| crystal | symmetry | case | theory | remark | volume [Å³ per atom] | expt. |
|---|---|---|---|---|---|---|
| FeCo2Ni2 | R3m | - | MACE-MPA-0 (machine-learned potential) | - | 11.2 | - |
| TaW2Al5 | P4/mmm | - | EAM (force field) | doubtful: it relaxed to a cell whose proportions differ from the given one's by over 8% | 17.2 | - |
| SnGe6Se3Te4 | R3m | - | r2SCAN+rVV10 | - | 25.9 | - |
| In2Ga3P5 | Imm2 | - | DFT-r2SCAN | - | 22.3 | - |
| ZnInPSe | R3m | - | DFT-r2SCAN | - | 24.3 | - |
| La2FeIr4Si3 | P-4m2 | - | DFT-HSE06 | not the ground state | 17.5 | - |
| TiAg | P4/mmm | - | DFT-r2SCAN | - | 16.8 | volume 17.17 Å³/atom (diffraction) |
| Zr2TiZn3 | P4/mmm | - | DFT-r2SCAN | - | 17.3 | - |
| MnFeNi4Ga2 | P4/mmm | +2% strain applied along the [001] axis | DFT-PBEsol | - | 11.5 | - |
| LaCoAs | I41md | - | DFT-PBEsol | - | 19.6 | - |
| La3Pd2Ge2 | Immm | - | DFT-r2SCAN | - | 25.5 | - |
| CdGa4Sb4S | R3m | +2.4% strain applied along the [11-20] axis | DFT-PBEsol | - | 28.2 | - |
| TiTaRe3 | Fmm2 | biaxial ε∥ = -1.2%, (001) plane | PET-MAD-S 1.6 (machine-learned potential) | - | 15.3 | - |
| Ta2O5 | Cmmm | initial space group P2/m | DFT-PBEsol | - | 13.8 | Ta2O5 (Pmmm): volume 12.73 Å³/atom (diffraction) |
| InSH | Pm | -1% uniaxial strain along [001] | r2SCAN+D3(BJ) | - | 22.1 | - |
| BaB2HfO6 | R-3 | - | mBEEF | - | 13.1 | BaB2HfO6 (R3c): volume 13.00 Å³/atom (295 K, diffraction) |